hexagonal Ni3Sn, (0001) plane strained biaxially by +0.8%; DFT-PBEsol; atomic volume 12.5 Å³ per atom; vs lab value: unstrained Ni3Sn (P63/mmc): volume = 12.89 Å³/atom (diffraction)
NbVMn2 (Fm-3m, cubic); r2SCAN+rVV10; atomic volume 12.9 Å³ per atom